| Formula | Symmetry | experiment | Theory | Remark | Result |
|---|---|---|---|---|---|
| O3-type sodium ferrite | - | - | r²SCAN+U | without scattering by spins | lattice thermal conductivity along a at 300 K by the Boltzmann equation in r2SCAN+U 13.79 W/(m K); lattice thermal conductivity along b at 300 K by the Boltzmann equation in r2SCAN+U 13.79 W/(m K); lattice thermal conductivity along c at 300 K by the Boltzmann equation in r2SCAN+U 7.44 W/(m K); lattice thermal conductivity in its best direction at 300 K by the Boltzmann equation in r2SCAN+U 13.79 W/(m K); mean lattice thermal conductivity with one isotope of each element at 300 K by the Boltzmann equation in r2SCAN+U 11.70 W/(m K) |
| Mn<sub>2</sub>VO<sub>5</sub> | No. 15 | - | r²SCAN+U | without scattering by spins | lattice thermal conductivity along a at 300 K by the Boltzmann equation in r2SCAN+U 4.75 W/(m K); lattice thermal conductivity along b at 300 K by the Boltzmann equation in r2SCAN+U 3.34 W/(m K); lattice thermal conductivity along c at 300 K by the Boltzmann equation in r2SCAN+U 3.33 W/(m K); lattice thermal conductivity in its best direction at 300 K by the Boltzmann equation in r2SCAN+U 4.76 W/(m K); mean lattice thermal conductivity with one isotope of each element at 300 K by the Boltzmann equation in r2SCAN+U 3.57 W/(m K) |
| Mg<sub>2</sub>CoTa<sub>2</sub>O<sub>8</sub> | No. 15 | - | r²SCAN+U | without scattering by spins | lattice thermal conductivity along a at 300 K by the Boltzmann equation in r2SCAN+U 4.47 W/(m K); lattice thermal conductivity along b at 300 K by the Boltzmann equation in r2SCAN+U 4.50 W/(m K); lattice thermal conductivity along c at 300 K by the Boltzmann equation in r2SCAN+U 5.96 W/(m K); lattice thermal conductivity in its best direction at 300 K by the Boltzmann equation in r2SCAN+U 6.05 W/(m K); mean lattice thermal conductivity with one isotope of each element at 300 K by the Boltzmann equation in r2SCAN+U 4.99 W/(m K) |
| ZnCo<sub>2</sub>O<sub>4</sub> (zinc cobaltite) | No. 227 | - | r²SCAN+U | - | lattice thermal conductivity along a at 300 K by the Boltzmann equation in r2SCAN+U 61.66 W/(m K); lattice thermal conductivity along b at 300 K by the Boltzmann equation in r2SCAN+U 61.66 W/(m K); lattice thermal conductivity along c at 300 K by the Boltzmann equation in r2SCAN+U 61.66 W/(m K); lattice thermal conductivity in its best direction at 300 K by the Boltzmann equation in r2SCAN+U 61.66 W/(m K); free path beyond which half of the heat is carried at 300 K by the Boltzmann equation in r2SCAN+U 247.9 nm; mean lattice thermal conductivity with one isotope of each element at 300 K by the Boltzmann equation in r2SCAN+U 64.31 W/(m K) |
| LaFe<sub>3</sub>(BO<sub>3</sub>)<sub>4</sub> (lanthanum iron borate) | No. 155 | - | r²SCAN+U | without scattering by spins | lattice thermal conductivity along a at 300 K by the Boltzmann equation in r2SCAN+U 4.11 W/(m K); lattice thermal conductivity along b at 300 K by the Boltzmann equation in r2SCAN+U 4.11 W/(m K); lattice thermal conductivity along c at 300 K by the Boltzmann equation in r2SCAN+U 4.06 W/(m K); lattice thermal conductivity in its best direction at 300 K by the Boltzmann equation in r2SCAN+U 4.11 W/(m K); mean lattice thermal conductivity with one isotope of each element at 300 K by the Boltzmann equation in r2SCAN+U 4.13 W/(m K) |
| NiV<sub>3</sub>O<sub>8</sub> | No. 1 | - | r²SCAN+U | without scattering by spins | lattice thermal conductivity along a at 300 K by the Boltzmann equation in r2SCAN+U 5.40 W/(m K); lattice thermal conductivity along b at 300 K by the Boltzmann equation in r2SCAN+U 4.41 W/(m K); lattice thermal conductivity along c at 300 K by the Boltzmann equation in r2SCAN+U 4.45 W/(m K); lattice thermal conductivity in its best direction at 300 K by the Boltzmann equation in r2SCAN+U 5.48 W/(m K); mean lattice thermal conductivity with one isotope of each element at 300 K by the Boltzmann equation in r2SCAN+U 4.82 W/(m K) |
| CaMg30VO32 | P4/mmm | - | r²SCAN+U | without scattering by spins | lattice thermal conductivity along a at 300 K by the Boltzmann equation in r2SCAN+U 29.33 W/(m K); lattice thermal conductivity along b at 300 K by the Boltzmann equation in r2SCAN+U 29.33 W/(m K); lattice thermal conductivity along c at 300 K by the Boltzmann equation in r2SCAN+U 28.45 W/(m K); lattice thermal conductivity in its best direction at 300 K by the Boltzmann equation in r2SCAN+U 29.33 W/(m K); mean lattice thermal conductivity with one isotope of each element at 300 K by the Boltzmann equation in r2SCAN+U 30.09 W/(m K) |
| LiIO3 | P63 | thermal conductivity = 1.27 W/(m K) (in the basal plane, 300 K), thermal conductivity = 0.65 W/(m K) (along c, 298 K) | r²SCAN+U | - | lattice thermal conductivity along a at 300 K by the Boltzmann equation in r2SCAN+U 2.23 W/(m K); lattice thermal conductivity along b at 300 K by the Boltzmann equation in r2SCAN+U 2.23 W/(m K); lattice thermal conductivity along c at 300 K by the Boltzmann equation in r2SCAN+U 2.38 W/(m K); lattice thermal conductivity in its best direction at 300 K by the Boltzmann equation in r2SCAN+U 2.38 W/(m K); free path beyond which half of the heat is carried at 300 K by the Boltzmann equation in r2SCAN+U 7.5 nm; mean lattice thermal conductivity with one isotope of each element at 300 K by the Boltzmann equation in r2SCAN+U 2.28 W/(m K) |